Simulation summary

Li2CsF3 [Cmc21]; DFT (r2SCAN); density: 3.94 g/cm³; energy above competing phases: 30 meV/atom; cohesive energy: 4.12 eV/atom
LiTiO5P [Pnnm]; DFT (r2SCAN); density: 2.94 g/cm³; cohesive energy: 5.71 eV/atom
Be2Li4CO2 [P-3m1]; DFT (r2SCAN); formation energy: -1.30 eV per atom
NiSmGe [Pnma], (101)-oriented surface, treated as non-magnetic; DFT (r2SCAN); work function: 2.77 eV
ZrPt2Zn [Fm-3m], (111) surface; DFT (r2SCAN); work function: 4.70 eV
Na5ICl4 [I4/m]; DFT (r2SCAN); electronic permittivity by r2SCAN: 2.57
NdSBr [P21/c]; DFT (r2SCAN); volume: 28.6 Å³ per atom [expt.: volume 27.81 Å³/atom (diffraction)]
SnClF3 [I4mm]; r2SCAN+rVV10; volume: 18.7 Å³ per atom
Cd knocked out of GaP at +1% strain; our DFT code (PBE, frozen lattice); displacement threshold: 8.72 eV; least electron energy that displaces: 336 keV; energy of the Frenkel pair: 6.91 eV; barrier against return: 1.81 eV
FeAsP3 [P21]; r2SCAN+rVV10; formation energy: -0.21 eV per atom
MnC2N2 [C2/m]; r2SCAN+rVV10; formation energy: 0.29 eV per atom [expt.: MnC2N2 (Pn-3m): formation enthalpy 60.7 kJ/mol, or 0.126 eV/atom (single crystal, 298 K)]
Na2ScO2F [P-3m1]; BEEF-vdW; density: 3.19 g/cm³
Cd3Ni2Tb2 [Cmmm]; DFT (r2SCAN); volume: 20.6 Å³ per atom
LaTaON2 [Fmmm]; r2SCAN+rVV10; net magnetic moment: 0.00 μB per atom
BaSnAs2O6 [R-3m], neutral O vacancy, O-rich; DFT (PBEsol); formation energy: 3.36 eV
Bi2HgTiO6 [R3]; r2SCAN+rVV10; net magnetic moment: 0.00 μB per atom
BaNiSn3 [I4mm], (100) surface, no spin; DFT (r2SCAN); work function: 3.61 eV
+0.5% strained Os(0001) at 10000 Pa and 230 °C; VASP (RPBE); lowest exchange energy with the second layer: 0.00 eV; barrier of O + H: 1.49 eV; barrier of OH + H: 0.96 eV; log10 of the cleaning time in seconds: 1.89
ZrTl2S3 [P21/m], neutral Vac(S) center, S-rich; r2SCAN+rVV10; formation energy: 2.90 eV
RhInSn [Fmmm]; DFT (r2SCAN); formation energy: -0.39 eV per atom
RbCu2Br3 [Cmcm]; r2SCAN+rVV10; volume: 27.1 Å³ per atom
FeB-type CuY [Pnma], (102)-oriented surface; DFT (r2SCAN); work function: 3.20 eV
AgSc4InS8 [F-43m], (110) surface; the study of adsorption in HSE06 (starting from r2SCAN's structures); adsorption energy of CO by HSE06: -0.61 eV
Y3Cu4Si4 [Immm], compare: mixture; PBEsol against the same mixture; energy in PBEsol above the mixture of its competing phases: -6 meV per atom
NePt3O4 [Pm-3n], (100) surface; r2SCAN+rVV10; surface energy: 2.17 J/m²
rhombohedral LaOF, (0001)-oriented surface; r2SCAN+rVV10; surface energy: 0.13 J/m²
MgBaRaH6 [P3m1]; hybrid DFT (HSE06); calculated least direct gap: 3.90 eV
Pt6ThB2 [P6/mmm]; DFT (r2SCAN); formation energy: -0.78 eV per atom
Ga2MgSe4 [P-42m], (100)-oriented surface, atoms: as cut; r2SCAN+rVV10; semilocal ionisation energy: 5.73 eV; semilocal electron affinity: 3.88 eV
Ti3N2 [I4/mmm]; DFT (r2SCAN); net magnetic moment: 0.00 μB per atom
zinc-blende AlP [F-43m]; HSE06+D3; net magnetic moment: 0.00 μB per atom
GaCs3Se3 [P21/c]; r2SCAN+rVV10; volume: 37.0 Å³ per atom